Computed values

[PBEsol+D3(BJ)] gallium telluride (Ga2Te5) [#12], freestanding sheet, 2 layers: electron affinity (EA) = 3.94 eV
[DFT (LDA)] Pt2TiS3Se3 [#8], neutral Se-on-Pt antisite defect (next to 3 S and 3 Se), 27-atom cell: theoretical largest Eg near the Fermi energy = 0.437 eV, theoretical energy gap between occupied and unoccupied states = 0.437 eV
[AM05] hP16-WB3, neutral W vacancy (site 1 of 2), 48-atom cell, B-rich (remark: doubtful: it includes the strain energy of another functional's geometry): defect formation energy = 4.93 eV
[r2SCAN+SOC] B11 AuTi [#129], Mo incorporated on the Au sublattice, 1 in 16 (remark: doubtful: it includes the strain energy of another functional's geometry): substitution energy = 2.01 eV
[r2SCAN+D3(BJ)-ATM] Sr2PbO4-type SnCd2O4, Rh incorporated on the Cd sublattice, 1 in 8: total spin magnetic moment of the cell = 3 μ_B, largest atomic spin magnetic moment = 2.208 μ_B
[r2SCAN+D3(BJ)] SnGeN2 [#46]: low-frequency dielectric constant = 24.8
[HSE12s] Ga6PNAs3Sb [#6] (remark: doubtful: it includes the strain energy of another functional's geometry): energy of mixing ΔE_mix (reference states: Ga6P2As3Sb and Ga6N2As3Sb, both in space group Pmm2) = 16.38 meV atom⁻¹
[DFT-PBEsol] intermetallic Pt6Cu3NiAl6 [#107]: density of states N(E) averaged over approximately EF ± 0.4 eV = 0.385 states/eV per atom, energy of mixing ΔE_mix (reference states: Pt3Cu2Al3 and Pt3Ni2Al3, both in space group P4mm) = -14.55 meV atom⁻¹
[DFT-PBEsol] LaZrAs [P4/nmm]: density of states N(E) averaged over approximately EF ± 0.2 eV = 0.810 states/eV per atom
[DFT-PBEsol] ruthenium copper sulfide (RuCu3S4) [#121], neutral Cu-on-Ru antisite defect, 32-atom cell: density of states N(E) averaged over approximately EF ± 0.4 eV = 0.573 states/eV per atom
[DFT-HSE06] intermetallic MnGa12(001) surface [#204], 3.7 Å film (remark: doubtful: it includes the strain energy of another functional's geometry): surface energy γ = 0.51 J m⁻²
[DFT-r2SCAN] scandium titanium nitride (ScTi2N2) [#71], (010) surface plane, 4.1 Å film: density of states N(E) averaged over approximately EF ± 0.2 eV = 0.718 states/eV per atom
[DFT-HSE06] niobium titanium carbide (NbTi5C6) [#12], (010) surface plane, 4.6 Å film: theoretical E_gap = 0.00 eV
[DFT-PBEsol] PdAg5Sn2 [P3m1], neutral Sn vacancy (next to 3 Ag, 3 Pd and 6 Sn), 32-atom cell: density of states N(E) averaged over approximately EF ± 0.4 eV = 0.359 states/eV per atom
[DFT-HSE06] intermetallic IrNiRhAl4 [#38]: density of states N(E) averaged over approximately EF ± 0.4 eV = 0.280 states/eV per atom
[DFT (LDA)] titanium chromium carbide (TiCrC) [#160], (11-20) surface plane, 7.4 Å film: work function Φ = 3.38 eV
[SevenNet-l3i5 (machine-learned potential)] intermetallic CoCuAl2 [#225], Li incorporated on the Cu sublattice, 1 in 8: substitution energy = 0.03 eV
[DFT-PBEsol] Mn2CoNi [I-4m2], (100) surface, 7.0 Å film (remark: doubtful): average nearest-neighbor distance = 2.378 Å, height difference between the highest and lowest nuclei in the film = 5.424 Å, minimum interatomic distance = 2.360 Å
[TPSS] scandium indium zinc selenide (ScInZnSe3) [#11]: theoretical direct gap Eg,dir = 1.337 eV
[DFT-HSE06] intermetallic VW3Ir4 [#44]: density of states N(E) averaged over approximately EF ± 0.4 eV = 0.469 states/eV per atom
[TM] intermetallic Co2Pt3Mn4 [#12]: net magnetic moment μ = 1.80 μ_B/atom
[PBEsol+DMFT] zirconium vanadium telluride (Zr3VTe8) [#166], As incorporated on the Te sublattice (next to 1 V and 2 Zr), 1 in 16: maximum PM-phase persistent d-shell moment = 2.081 μ_B, maximum instantaneous local moment of a d shell = 2.578 μ_B
[DFT-PBEsol] intermetallic GdAg2 [#139]: V/N = 21.0 A^3/atom; vs lab value: volume = 21.84 Å³/atom (diffraction)
[DFT-r2SCAN] half-Heusler NiTmSb(110) surface, 4.4 Å film (remark: doubtful: the cell isn't fully relaxed): density of states N(E) averaged over approximately EF ± 0.2 eV = 1.379 states/eV per atom, electron spin polarization in an energy window around EF = -71.22 %, largest atomic spin magnetic moment = 1.552 μ_B